Simulation summary

Task: estimate the GGA-PBEsol result for cubic In₄Sb₃As [P4̄3m].
Answer: atomic volume 33 Å³ per atom

Task: estimate the LDA result for δ-WC (at 5 GPa).
Answer: atomic volume 10 Å³ per atom
When WC (P-6m2) at ambient pressure is measured, the volume is 10.38 Å³/atom (300 K, diffraction).

Task: estimate the LDA result for trigonal GaAl₂Sb₃ [P3m1].
Answer: atomic volume 28 Å³ per atom

Task: estimate the PET-OMAD-S (machine-learned potential) result for antiperovskite CdCNi3 [Pm-3m].
Answer: atomic volume 11 Å³ per atom

Task: estimate the Tersoff (force field) result for beta-SiC.
Answer: atomic volume 10 Å³ per atom
Experiment gives it a volume of 10.35 Å³/atom (diffraction).

Task: estimate the WC result for tetragonal Si₂GeSn [P4̄m2] (-1% biaxial strain parallel to (001)).
Answer: atomic volume 24 Å³ per atom

Task: estimate the LDA result for antifluorite K₂Se (at 1 GPa).
Answer: atomic volume 33 Å³ per atom
Experiment gives K2Se (Fm-3m) at ambient pressure a volume of 37.69 Å³/atom (diffraction).

Task: estimate the GGA-PBE result for L12 Zr₃Al (at 4 GPa).
Answer: atomic volume 20 Å³ per atom
Experimentally, Zr3Al (Pm-3m) at ambient pressure has a volume of 21.18 Å³/atom (diffraction).

Task: estimate the GGA-PBEsol result for cubic SiP₂.
Answer: atomic volume 15 Å³ per atom
As measured, it has a volume of 15.36 Å³/atom (diffraction).

Q: What does PET-OMat-S (machine-learned potential) give for Ag2AuGe [F-43m]?
A: The atomic volume is 18 Å³ per atom.

Task: estimate the rigid-ion Morse (force field) result for reidite (ZrSiO₄).
Answer: atomic volume 10 Å³ per atom
When ZrSiO4 (I41/a) is measured, the volume is 9.81 Å³/atom (diffraction).

Task: estimate the PET-OMAD-S (machine-learned potential) result for tetragonal In₂AlAs₃ [I4̄m2].
Answer: atomic volume 26 Å³ per atom

Task: estimate the r²SCAN result for cubic ZrN.
Answer: atomic volume 12 Å³ per atom
Experiment gives it a volume of 11.99 Å³/atom (diffraction).

Q: What does BLYP give for ZrTiN [Pmn21]?
A: The atomic volume is 15 Å³ per atom.

Q: What does LDA give for rhombohedral CdZnS₂ [R3m]?
A: The atomic volume is 21 Å³ per atom.

Task: estimate the GGA-PBE result for CaSi2 [I4/mmm].
Answer: atomic volume 24 Å³ per atom
When CaSi2 (P-3m1) is measured, the volume is 22.25 Å³/atom (diffraction).

Q: What does GGA-PBE give for diamond (C) (+2% biaxial strain parallel to (001))?
A: The atomic volume is 6 Å³ per atom.
Experimentally, unstrained C (Fd-3m) has a volume of 5.67 Å³/atom (323 K, diffraction).

Task: estimate the GGA-PBEsol result for B4 MgSe (at 6 GPa).
Answer: atomic volume 24 Å³ per atom

Q: What does GGA-PBEsol give for tetragonal BAlP₂ [P4̄m2]?
A: The atomic volume is 16 Å³ per atom.

Task: estimate the r²SCAN result for beta-cristobalite SiO₂ [I4̄2d] (at 8 GPa).
Answer: atomic volume 12 Å³ per atom
Measurements on SiO2 (P3221) at ambient pressure find a volume of 12.58 Å³/atom (298 K, diffraction).

Task: estimate the PBE+D3 result for cubic CdSe [F4̄3m].
Answer: atomic volume 29 Å³ per atom
In experiments on CdSe (P63mc), the volume is 28.05 Å³/atom (diffraction).

Q: What does GGA-PBEsol give for Heusler ScPd₂In [Fm3̄m]?
A: The atomic volume is 17 Å³ per atom.

Task: estimate the GGA-PBEsol result for fluorite CdF₂.
Answer: atomic volume 13 Å³ per atom
Experiment gives CdF2 (Fm-3m) a volume of 13.03 Å³/atom (diffraction).

Q: What does GGA-PBEsol give for rhombohedral TaNb₂B₆ [R3̄m]?
A: The atomic volume is 9 Å³ per atom.